Experimentally, unstrained GaTaO4 (P2/c) has a band gap of 4.61 eV (powder, diffuse reflectance). wolframite-type GaTaO<sub>4</sub> [#13] (under biaxial strain of +2.4% in the (001) plane, other dimensions fixed) was studied in GW (G0W0@HSE06), where its computed energy band gap equals 5.67 eV.
LaBiO<sub>2</sub>Se [#107] was studied in LDA, where its m<sub>e</sub>* equals 0.24 mₑ.
Within LDA, Ta<sub>2</sub>NbVS<sub>8</sub> [#25] is found to have a N(E) within ~0.4 eV of E<sub>F</sub> of 0.701 states/eV per atom, a max. atomic spin moment m<sub>s</sub> of 0.000 μB and a spin polarisation in the vicinity of the Fermi level of -0.27 %.
Within r²SCAN+D3(BJ), Ga2AlP2As [P3m1] is found to have a m<sub>e</sub>* of 0.37 mₑ.